According to PBEsol, MgZnGe2O6 in Cm, #8 has a mean electron effective mass of 0.22 electron masses.

According to r2SCAN+rVV10, MnBi2Se2Te2 in P1, #1 has a largest spin moment on one atom of 4.341 μB.

According to r2SCAN+rVV10, a sheet of Sn3SSe5 in P31m (1 layer) (remark: doubtful) has an electron affinity of 5.27 eV.

At the PBE+D3(BJ) level, PbBi4Te7 in P-3m1 shows a theoretical widest gap near the Fermi level of 0.333 eV and a theoretical gap between filled and empty levels of 0.333 eV. In experiments on PbBi4Te7 (P-3m1), the band gap is 0.2 eV.

According to PBE+D3(BJ), NiBr2 in R-3m has a formation energy of -0.59 eV per atom. Experiment gives it a formation enthalpy of -212.1 kJ/mol (298.15 K).

According to r2SCAN, Ti substituting for Sc in ScOs2 in P63/mmc (1 in 12) has a lattice constant a of 5.163 Å, a lattice constant c of 8.545 Å, a mean distance from the doped site to its 16 nearest neighbours of 3.053 Å and a change in volume per atom of -0.457 %.

According to PBE, W2Co5Mo in Cmmm, #65 has a theoretical band gap of 0.00 eV.

According to PBE0@PBE, a (0 1 0)-oriented surface of monoclinic HfO2 (film thickness 5.2 Å) has an ionization potential of 5.52 eV.

According to PET-OMat-S (machine-learned potential), Hf_Sc (site 3 of 3) in Sc5GaN6 in P-3m1, #164 (1-in-20 replacement) has a substitution energy of -0.51 eV.

According to PBE+D3(BJ), a neutral Sn vacancy in a sheet of SnSe2 (36-atom cell, Sn-rich) (remark: doubtful: it includes the strain energy of another functional's geometry) has a formation energy of 4.82 eV.

At the PBE level, a (1 1 0)-oriented surface of WGeSi in I4mm, #107 (film thickness 13.8 Å) shows a density of states within about 0.2 eV of the Fermi level of 0.552 states/eV per atom.

According to PBE+D3(BJ), Te_Se (site 3 of 4) in NbMo3Se8 in Pmm2, #25 (1-in-16 replacement) has a lattice constant a of 3.332 Å, a lattice constant b of 12.63 Å, a lattice constant c of 5.772 Å, a mean distance from the doped site to its 3 nearest neighbours of 2.704 Å and a change in volume per atom of 1.347 %.

According to PBE, the (100) surface of Al3As2Sb in Imm2 (4.1 Å film) has an electron affinity of 3.49 eV.

According to HSE06, Ga4TeSe2S in P3m1, #156 has a theoretical widest gap near the Fermi level of 1.342 eV and a theoretical gap between filled and empty levels of 1.342 eV.

According to PBE, a sheet of Hf3S4Se2 has an electron affinity of 5.02 eV.

At the r2SCAN level, scheelite-type AgReO4 shows a lattice constant a of 5.360 Å and a lattice constant c of 11.57 Å. When AgReO4 (I41/a) is measured, a = 5.377, c = 11.801 Å (295 K, neutron powder diffraction).